Task: estimate the rev-vdW-DF2 result for In$_3$Ga$_2$As$_5$ (No. 5) (remark: doubtful: it includes the strain energy of another functional's geometry).
Answer: formation energy -0.22 eV atom⁻¹

Q: What does BEEF-vdW give for W$_3$VS$_8$ (No. 187) (remark: doubtful: it includes the strain energy of another functional's geometry)?
A: The formation energy is -0.85 eV atom⁻¹.

Q: What does HSE give for RuCo3Al4 (P4/mmm)?
A: The formation energy is -0.59 eV atom⁻¹.

Task: estimate the GGA-PBEsol result for Sr3ZnBi2O9 (P-3m1).
Answer: formation energy -1.80 eV atom⁻¹

Q: What does PET-OMat-S (machine-learned potential) give for ZrCr$_6$Ge$_6$ (No. 191)?
A: The formation energy is -0.19 eV atom⁻¹.

Q: What does MACE-MPA-0 (machine-learned potential) give for Cd$_3$CaO$_4$ (No. 65)?
A: The formation energy is -1.65 eV atom⁻¹.

Task: estimate the r²SCAN result for RuCo2NiRh2Al6 (Pmm2).
Answer: formation energy -0.81 eV atom⁻¹

Q: What does HSE give for BiTe (P63/mmc) (remark: doubtful: it includes the strain energy of another functional's geometry)?
A: The formation energy is -0.02 eV atom⁻¹.
Experimentally, BiTe (P-3m1) has a formation enthalpy of -34 kJ/mol (298 K, EMF of concentration cells).

Task: estimate the PET-OMat-S (machine-learned potential) result for Zn$_4$SSe$_3$ (No. 31).
Answer: formation energy -0.73 eV atom⁻¹

Task: estimate the AM05 result for In$_3$BN$_2$As$_2$ (No. 8) (remark: doubtful: it includes the strain energy of another functional's geometry).
Answer: formation energy 0.08 eV atom⁻¹

Task: estimate the rMS-RPBEl result for TaNbZr$_2$Ti$_4$As$_4$ (No. 38) (remark: doubtful: it includes the strain energy of another functional's geometry).
Answer: formation energy -0.82 eV atom⁻¹

Q: What does PET-MAD-S 1.6 (machine-learned potential) give for CsCl-type CdLa (Pm-3m)?
A: The formation energy is -0.37 eV atom⁻¹.

Task: estimate the RPA@r2SCAN result for TlInF$_6$ (No. 148) (remark: doubtful: it includes the strain energy of another functional's geometry).
Answer: formation energy -2.26 eV atom⁻¹

Task: estimate the PET-MAD-S 1.6+D3(BJ) (machine-learned potential) result for α-tetrathiafulvalene (C$_6$H$_4$S$_4$) (No. 14).
Answer: formation energy 0.14 eV atom⁻¹
Measurements on C6H4S4 (P21/c) find a formation enthalpy of 290.8 kJ/mol (from the enthalpy of combustion).

Task: estimate the DFT-LDA result for Hf5VC6 (C2/m) (remark: doubtful: it includes the strain energy of another functional's geometry).
Answer: formation energy -0.91 eV atom⁻¹

Q: What does PET-OMat-S (machine-learned potential) give for Hf$_2$Mn$_3$Co (No. 166)?
A: The formation energy is -0.32 eV atom⁻¹.

Task: estimate the DFT-LDA result for Ru$_7$RhNi$_2$ (No. 156) (remark: doubtful: it includes the strain energy of another functional's geometry).
Answer: formation energy 0.08 eV atom⁻¹

Q: What does r²SCAN give for TiW$_3$S$_4$Se$_4$ (No. 156) (remark: doubtful: it includes the strain energy of another functional's geometry)?
A: The formation energy is -0.87 eV atom⁻¹.

Q: What does PET-OMat-S (machine-learned potential) give for NbWCo6 (P-3m1)?
A: The formation energy is -0.14 eV atom⁻¹.

Task: estimate the PET-OMat-S (machine-learned potential) result for MgHg2Be2Se5 (I-4m2).
Answer: formation energy -0.57 eV atom⁻¹

Task: estimate the TPSS result for WSn$_2$PtS$_8$ (No. 10) (remark: doubtful: it includes the strain energy of another functional's geometry).
Answer: formation energy -0.32 eV atom⁻¹

Q: What does GGA-PBEsol give for ZrFeCo4 (F-43m)?
A: The formation energy is -0.18 eV atom⁻¹.

Q: What does r²SCAN give for ZrTl$_2$ (No. 141)?
A: The formation energy is -0.05 eV atom⁻¹.

Q: What does DFT-LDA give for WMo$_2$Ni (No. 123) (remark: doubtful: it includes the strain energy of another functional's geometry)?
A: The formation energy is 0.11 eV atom⁻¹.

Task: estimate the r2SCAN+rVV10 result for Sc$_6$SnTe$_4$S (No. 12).
Answer: formation energy -1.37 eV atom⁻¹

Q: What does DFT-LDA give for MgIn2Se2Te2 (C2) (remark: doubtful: it includes the strain energy of another functional's geometry)?
A: The formation energy is -0.55 eV atom⁻¹.

Q: What does r2SCAN+D4 give for Sr$_2$Mg$_5$Si$_3$ (No. 99)?
A: The formation energy is -0.32 eV atom⁻¹.

Task: estimate the r²SCAN result for Cs$_3$InBr$_6$ (No. 225).
Answer: formation energy -1.74 eV atom⁻¹

Task: estimate the AM05 result for Ti$_4$AlC$_2$S (No. 187) (remark: doubtful: it includes the strain energy of another functional's geometry).
Answer: formation energy -1.06 eV atom⁻¹

Task: estimate the DFT-LDA result for Ag$_3$Rh$_3$Cu$_6$Al$_4$ (No. 8) (remark: doubtful: it includes the strain energy of another functional's geometry).
Answer: formation energy -0.29 eV atom⁻¹

Task: estimate the GGA-PBEsol result for YGeTaO$_6$ (No. 163).
Answer: formation energy -2.78 eV atom⁻¹

Q: What does r²SCAN give for MnGaAl (No. 131)?
A: The formation energy is -0.17 eV atom⁻¹.